Computed values

With DFT (r2SCAN), we obtain for BiRuTe (space group P21/c) an average volume per atom of 23.6 Å³ per atom. Calculations on tetragonal SnSrO3 (space group I4/mcm) with DFT (r2SCAN) yield a total magnetic moment per atom of 0.00 Bohr magnetons per atom. With DFT (r2SCAN), we obtain for BaSr2O3 (space group Immm) an average volume per atom of 18.7 Å³ per atom. Calculations on ordered AgI1.5Br0.5 (space group P2_1/m) with r2SCAN+rVV10 yield a shear modulus G of 5 GPa and an E of 15 GPa. With DFT (r2SCAN), we obtain for the (1 1 0) Ni15NbSb4 surface (space group P4/mmm) a surface energy of 1.72 J m⁻². With DFT (r2SCAN), we obtain for the (1 0 1) Rh2CeB2C surface (space group I4/mmm) a work function Φ of 2.80 eV. With PBEsol+DMFT at 600 K with a fixed double counting, we obtain for FeDy3Si2 (space group Pnma) (remark: 4f levels left out) a magnetic-ion PDOS normalized to the total DOS at the poorer DMFT gap edge (0 when the gap is absent or determined by a wide band) of 0.00 %. With G0W0 with the Bethe-Salpeter equation (from r2SCAN), we obtain for Ni3Ca2O8 (space group C2/m) a lowest zero-momentum exciton energy EX (G0W0/BSE) of 1.38 eV and a calculated exciton binding energy included in the optical gap of 0.70 eV. Calculations on CaAl2O4 (space group P21/m) with diffusion Monte Carlo on cohesion (with LDA's fixed nodes) yield an E_coh (DMC) of 6.24 eV per atom. With hybrid DFT (HSE06), we obtain for Zr3Ca2O8 (space group C2/m) a calculated smallest direct gap of 5.51 eV. Calculations on ZnCdHg2S4 (space group I-42m) with G0W0 from r2SCAN yield a calculated direct–fundamental quasiparticle gap difference (G₀W₀, electron–hole interaction neglected) of 0.00 eV. Calculations on Cr3AsN (space group I4/mcm) with DFT (r2SCAN) yield an incompressibility of 153 GPa. With DFT (r2SCAN), we obtain for Al2SrSe4 (space group C2/c) a calculated band gap of 3.23 eV. Calculations on the (0 0 1) Mn2K2Si3O9 surface (space group Pc) with DFT (r2SCAN) (remark: may be polar) yield a surface energy of 1.08 J m⁻². With HSEsol, we obtain for K2GeTe4 (space group P21/c) an average volume per atom of 36.8 Å³ per atom. Experiment gives it a volume of 37.42 Å³/atom (diffraction). Calculations on double perovskite La2LiSbO6 with DFT (r2SCAN) yield a total magnetic moment per atom of 0.00 Bohr magnetons per atom. With DFT (r2SCAN), we obtain for CoSbAs (space group P2_1/c) an average volume per atom of 17.6 Å³ per atom. Calculations on AlFeTh (space group Imma) with DFT (r2SCAN) yield an average volume per atom of 19.5 Å³ per atom. Calculations on TiBa2S4 (space group Pnma) with r2SCAN+rVV10 yield a shear modulus G of 17 GPa and an E of 44 GPa. With DFT (r2SCAN), we obtain for Cs3SbH2 (space group P-1) an average volume per atom of 38.4 Å³ per atom. With DFT (r2SCAN), we obtain for Mg3SeS2 (space group Cc) an incompressibility of 56 GPa. Calculations on V5Si3 (space group I4/mcm) with DFT (r2SCAN) yield an average volume per atom of 12.8 Å³ per atom. Measurements on V5Si3 (I4/mcm) find a volume of 13.21 Å³/atom (diffraction). With DFT (PBEsol), we obtain for half-Heusler YNiBi (space group F-43m) an average volume per atom of 21.7 Å³ per atom. With the RPA on the rivals' mixture (on r2SCAN's orbitals), we obtain for Ta2HfB4 (space group Immm) an E_RPA(compound) − E_RPA(competing phases) of 23 meV per atom.